molybdenum ditelluride, 2D form, bilayer, 0° twist, Te atop Te
functional: HSEsol
electron affinity χ: 3.7 eV

HfTiSi2O8 (space group No. 65), SL with (m, n) = (1, 1)
functional: HSE03
calculated VBM–CBM gap: 2.6 eV

PtAu (space group Cmme), 4 + 4 superlattice
functional: PBE
mean atomic volume: 17 A^3/atom

SrPbPI, 2D form, two monolayers in the same orientation, lead above iodine
functional: rev-vdW-DF2
bilayer binding energy: 0.163 J/m²

Ta4NbVN6 (space group No. 174), SL with (m, n) = (1, 1)
functional: r2SCAN
remark: doubtful: it includes the strain energy of another functional's geometry
formation energy: -1.3 eV atom⁻¹

orthorhombic palladium monosilicide
functional: PET-MAD-S 1.6 (machine-learned potential)
mean atomic volume: 15 A^3/atom
observed: volume 14.51 Å³/atom (diffraction)

zinc thioaluminate, 2D form, 180°-twisted bilayer, S-on-S stacking
functional: PBE+D3(BJ)
lattice constant a: 3.627 angstrom
nearest-neighbor distance averaged over all atoms: 2.277 angstrom
height difference Δz between the highest and lowest atoms: 21.46 angstrom
vertical separation of the two layer centers: 12.44 angstrom

Sn6SiGe (space group No. 115), SL with (m, n) = (1, 1)
functional: PBE
remark: doubtful: it includes the strain energy of another functional's geometry
formation energy: 0.1 eV atom⁻¹

hcp aluminum
functional: PBEsol
calculated VBM–CBM gap: 0.0 eV
observed: Al (Fm-3m): band gap 0 eV (a metal, no gap)

half-Heusler MgCuSb (space group F-43m)
functional: r2SCAN
electronic density of states near the Fermi level (within about 0.4 eV): 0.111 states/eV per atom

PbHgTe2, 2D form, two monolayers in the same orientation, tellurium above mercury
functional: HSE06
remark: doubtful
electron affinity χ: 4.5 eV

CdMgZn2S4 (space group No. 156)
functional: PBEsol
lattice constant a: 3.915 angstrom
cell parameter along the c axis: 12.89 angstrom
mass per unit volume: 3.841 g/cm3
nearest-neighbor distance averaged over all atoms: 2.363 angstrom
mean S–neighbor distance (4 nearest neighbors): 2.406 angstrom

SnS2, sheet, two layers, turned 180°, S over S
functional: LDA
electron affinity χ: 5.5 eV

Nb2Mo2W2IrPt (space group P1), 2 + 2 superlattice
functional: PET-OMat-S (machine-learned potential)
G_Hill: 95.09 GPa
Hill Young's modulus EH: 253.0 GPa
maximum zone-centre phonon frequency ω_max of the modelled cell: 297.0 1/cm
Poisson's ratio (Voigt–Reuss–Hill average): 0.330
aggregate compressional wave velocity VP: 5.102 km s⁻¹
isotropic aggregate VS: 2.568 km s⁻¹

Fe2Co2NiPd (space group P3m1), 1 + 1 superlattice
functional: r2SCAN
magnetic moment: 1.7 μB per atom

Sc4AlInN6 (space group No. 59), SL with (m, n) = (2, 2)
functional: PBE
mass per unit volume: 4.944 g/cm3
nearest-neighbor distance averaged over all atoms: 2.178 angstrom
lattice constant a: 4.531 angstrom
cell length b: 9.438 angstrom
cell parameter along the c axis: 6.371 angstrom
mean In–neighbor distance (6 nearest neighbors): 2.290 angstrom

2H-CuGaO2 (space group P63/mmc)
functional: PBE
mean atomic volume: 11 A^3/atom
observed: CuGaO2 (R-3m): volume 11.32 Å³/atom (diffraction)

W6ReMo (space group Pmmm), 2 + 2 superlattice
functional: PBE
mass per unit volume: 17.79 g/cm3
nearest-neighbor distance averaged over all atoms: 2.598 angstrom
lattice constant a: 5.058 angstrom
cell length b: 5.059 angstrom
cell parameter along the c axis: 10.10 angstrom
mean Mo–neighbor distance (14 nearest neighbors): 2.937 angstrom

InGaSeTe, 2D form, double layer, 180° relative rotation, Se facing a hollow of the other layer
functional: HSE06@PBE
remark: doubtful
electron affinity χ: 3.5 eV

CuAu-ordered Ga2PAs (space group No. 115)
functional: r2SCAN
bulk modulus B0: 80 GPa

CeYCu4Si2Ge2 (space group P4mm), 1 + 1 superlattice
functional: r2SCAN
remark: doubtful: it includes the strain energy of another functional's geometry
formation energy: -0.6 eV atom⁻¹

BaPbHfSnO6 (space group No. 123), SL with (m, n) = (2, 2)
functional: r2SCAN
mass per unit volume: 8.726 g/cm3
nearest-neighbor distance averaged over all atoms: 2.224 angstrom
lattice constant a: 4.131 angstrom
cell parameter along the c axis: 16.45 angstrom
mean Sn–neighbor distance (6 nearest neighbors): 2.059 angstrom
mean Hf–neighbor distance (6 nearest neighbors): 2.066 angstrom

Hf2GeSiO8 (space group No. 82)
functional: r2SCAN
formation energy: -3.2 eV atom⁻¹

InGaS2, 2D form, two monolayers in the same orientation, sulfur above gallium
functional: r²SCAN+D4
remark: doubtful
IP: 6.0 eV